Computed values

* monoclinic InGa4AlSb6 [Cm], ε_biax = -1.5% in the (001) plane: PET-OMat-S (machine-learned potential) energy relative to the unstrained cell 3.515 meV/atom, mean in-plane stress, positive in tension -1.247 GPa
* tetragonal CeCrAsS [P4/nmm]: HSE03 net magnetic moment 0.00 μB per atom
* rhombohedral Sc2BiAlO6 [R3]: DFT (PBE) formation energy -2.73 eV per atom
* monoclinic ordered CdBiS2I0.5Br0.5 [Cm]: GLLB-SC mean electron effective mass 0.38 electron masses
* tetragonal ordered Sn0.5Ge0.5O2 [I-4m2], uniaxial strain ε = -1.2% along [001]: rigid-ion Morse (force field) (remark: without LO-TO splitting) highest zone-center phonon frequency 836 cm⁻¹
* monoclinic GeBi2S2Te2 [Cm]: r2SCAN meta-GGA mean distance from the Bi site to its first shell of neighbours 2.967 Å
* cubic ZrSiO4 [F-43m]: DFT (PBE) computed smallest direct gap 4.911 eV
* cubic ordered SnHf0.5Ti0.5O3 [Fm-3m]: MACE-MPA-0 (machine-learned potential) formation energy -2.46 eV per atom
* monoclinic SiGe2P4 [P21/m]: rSCAN (remark: doubtful: it includes the strain energy of another functional's geometry) formation energy 0.19 eV per atom
* trigonal CoPt2Ni [P3m1]: r2SCAN meta-GGA lattice constant a 2.684 Å, lattice constant c 8.602 Å, density 15.72 g/cm³, mean distance to the nearest neighbour 2.522 Å
* NaLiNb2O6 [R3]: WC computed smallest direct gap 2.913 eV
* monoclinic ZrSi2O6 [C2]: DFT (PBEsol) mean distance from the Zr site to its 4 nearest neighbours 1.949 Å
* orthorhombic MnS2 [Pnnm], uniaxial strain ε = -0.75% along [100]: DFT (PBEsol) volume 13.4 Å³ per atom [experiment: unstrained MnS2 (Pa-3): volume 18.76 Å³/atom (diffraction)]
* tetragonal In2NAs [P-4m2]: PET-OMAD-S (machine-learned potential) elastic constant C44 37.43 GPa, Poisson's ratio (Hill average) 0.310, Vickers hardness (empirical estimate) 5.446 GPa, longitudinal speed of sound in a polycrystal 4.590 km/s, transverse speed of sound in a polycrystal 2.406 km/s, elastic Debye temperature 289.4 K
* rhombohedral PbSnSb2 [R3m]: PBE+D3(BJ) formation energy 0.18 eV per atom
* hexagonal SbVC2 [P63mc]: r2SCAN meta-GGA volume 13.9 Å³ per atom